Simulation summary

## strontium orthoplumbate (P2₁/m)
r²SCAN results
formation energy from the elements: -2.06 eV per atom
measured: Sr2PbO4 (Pbam): formation enthalpy = -1565 kJ/mol (powder, 298.15 K, isoperibol solution calorimetry in 6M HCl)

## BaMgBiH (P3m1)
MACE-MPA-0 (machine-learned potential) results
bulk modulus B_0: 29 GPa

## ordered Mg₀.₂Cd₀.₈S (I4̄m2)
MGGAC results
average electron effective mass: 0.23 m₀

## Ag2HgGeSe2Te2 (Fmm2), -1.5% uniaxial strain along [100]
r²SCAN results
strain energy: 0.682 meV atom⁻¹
uniaxial stress (+ tensile, − compressive): -0.500 GPa